First-principles data

formula & symmetry & case & method & remark & result & observed \\
\hline
Mg2 S5 Se2 Zn5 & R3m & - & PET-OMat-S (machine-learned potential) & - & enthalpy of formation -0.95 eV per atom & - \\
Ag3 Pd2 & R$\bar{3}$m & - & DFT (PBEsol) & - & V/N 15.7 A^3/atom & - \\
Mo3 Se2 Te6 Zr1 & P3m1 & - & DFT-LDA & doubtful: it includes the strain energy of another functional's geometry & enthalpy of formation -0.47 eV per atom & - \\
Pt1 Ru1 Ta2 & Cmmm & +1.6% uniaxial strain along [001], other dimensions held & r2SCAN-L & - & mean density of states in a window of roughly ±0.2 eV centred on E$_{F}$ 0.550 states/eV per atom & - \\
C1 N1 Zr4 & I$\bar{4}$m2 & - & DFT (r2SCAN) & - & V/N 16.9 A^3/atom & - \\
Bi1 Ca2 O6 Os1 & R$\bar{3}$ & - & DFT (r2SCAN) & - & compression modulus 135 GPa & - \\
Au1 Ru2 Y3 & P4/mmm & - & hybrid DFT (HSE06) & - & enthalpy of formation -0.64 eV per atom & - \\
Mo3 Se4 Te4 V1 & Pm & -4.5% uniaxial strain along [010] & OFR2 & - & mean density of states in a window of roughly ±0.4 eV centred on E$_{F}$ 0.399 states/eV per atom & - \\
S2 Se4 W3 & P3m1 & +1.5% uniaxial strain along [11-20] & rev-vdW-DF2 & - & harmonic mean of the directional hole effective masses 0.901 mₑ; energy difference ΔE with respect to the unstrained lattice 2.545 meV per atom; uniaxial tensile stress (negative in compression) 2.717 GPa & - \\
neodymium niobate & I4$_{1}$/a & - & DFT (PBEsol) & - & mass density 6.432 g/cm^3; mean nearest-neighbor separation 1.963 Å; unit-cell parameter a 5.282 Å; cell parameter along the c axis 11.15 Å; mean Nd-site bond distance (CN = 8) 2.416 Å & a = 5.34, c = 11.476 Å (diffraction) \\
calcium hexafluorosilicate & R$\bar{3}$ & +2% uniaxial strain along [0001] & PBE0 & - & strong optical absorption onset E$_{onset}$ at 10 μm⁻¹ 11.41 eV; reflectance R at λ = 589 nm 2.145 %; index of refraction at 589 nm 1.343; k (589 nm) 0.000; index of refraction at 193 nm 1.383; k (193 nm) 0.000 & - \\
Mg1 Pb3 S4 & C2/m & - & hybrid DFT (HSE06) & - & calculated minimum vertical band gap 1.879 eV; harmonic mean of the directional hole effective masses 0.234 mₑ & - \\
In3 O2 Y6 & I4/mmm & - & MACE-MPA-0 (machine-learned potential) & - & Hill-averaged shear modulus G$_{H}$ 29.73 GPa; Hill Young's modulus E$_{H}$ 75.92 GPa; C$_{11}$ 91.22 GPa; C$_{12}$ 46.78 GPa; C$_{13}$ 31.60 GPa; C$_{33}$ 107.7 GPa & - \\
Na2AgBiS4 & P4/n & P-4 order with 33% unlike pairs & DFT (PBEsol) & - & total energy with respect to the I$\bar{4}$-ordered phase -26.44 meV per atom & - \\
Ru1 Si1 Zr1 & Pnma & - & DFT (PBEsol) & - & V/N 15.8 A^3/atom & Ru1 Si1 Zr1 (P-62m): volume = 15.78 Å³/atom (diffraction) \\
Ag2 O4 Si1 Zn1 & Pc & +0.8% biaxial strain in the (001) plane & DFT (PBEsol) & - & V/N 12.9 A^3/atom & unstrained Ag2 O4 Si1 Zn1 (Pc): volume = 12.98 Å³/atom (diffraction) \\
Ag1 Ge1 Li1 Te4 Zn1 & I$\bar{4}$ & - & PET-OMAD-S (machine-learned potential) & - & Hill-averaged shear modulus G$_{H}$ 15.74 GPa; Hill Young's modulus E$_{H}$ 41.40 GPa; C$_{11}$ 51.79 GPa; C$_{12}$ 28.57 GPa; C$_{13}$ 31.36 GPa; C$_{33}$ 49.73 GPa & - \\
La2FeGaC & P4/mmm & - & DFT (PBEsol) & without LO-TO splitting & highest optical phonon frequency at Γ 697 cm⁻¹ & - \\
Ag1 Co1 Cu6 & Pmm2 & - & DFT (r2SCAN) & - & enthalpy of formation 0.14 eV per atom & - \\
thortveitite-type indium disilicate & - & +1% uniaxial strain along [001] & HSE06@PBE & - & calculated minimum vertical band gap 4.692 eV & - \\
Ba1 O6 Pb1 Zr2 & Pmm2 & - & TPSS & doubtful & harmonic mean of the directional hole effective masses 1.706 mₑ & - \\
CdHg2S2Se & C2 & - & B3LYP & - & calculated minimum vertical band gap 2.113 eV & - \\
C4 Ta3 Zr1 & C2/m & +0.8% uniaxial strain along [100] & DFT (PBEsol) & - & V/N 11.4 A^3/atom & - \\
Mo1 Se4 Te2 W2 & P3m1 & +1.5% biaxial strain in the (0001) plane, other dimensions held & r2SCAN+D3(BJ) & - & average electron effective mass 0.43 mₑ & - \\
Co2 Pb5 & R$\bar{3}$m & - & DFT (r2SCAN) & - & mass density 11.47 g/cm^3; mean nearest-neighbor separation 2.736 Å; unit-cell parameter a 4.611 Å; cell parameter along the c axis 27.21 Å; mean Co-site bond distance (CN = 8) 2.789 Å & - \\
Co2Ga3 & P-3m1 & +1% uniaxial strain along [0001] & DFT (r2SCAN) & - & calculated band gap E$_{g}$ 0.00 eV & - \\
Al4 As3 Ga2 N3 & Cm & - & DFT (r2SCAN) & - & enthalpy of formation -0.57 eV per atom & - \\
Nb3 S5 Ta1 Te3 & P3m1 & - & r2SCAN+D3(BJ) & - & mass density 6.293 g/cm^3; mean nearest-neighbor separation 2.547 Å; unit-cell parameter a 3.460 Å; cell parameter along the c axis 25.52 Å; mean Nb-site bond distance (CN = 6) 2.623 Å & - \\
Gd3Te2F4 & I4/mmm & - & DFT (PBEsol) & - & enthalpy of formation -2.94 eV per atom & - \\
Fe1 Ge1 Na2 S4 & C2 & spins parallel & hybrid DFT (HSE06) & - & net spin moment 0.50 μB/atom & - \\
Br6 Hf1 Ru1 & P$\bar{3}$1m & - & DFT-LDA & - & compression modulus 21 GPa & - \\
thiophosphoryl fluoride & Pmn2$_{1}$ & at 8 GPa & r2SCAN+D3(BJ) & - & V/N 13.3 A^3/atom & - \\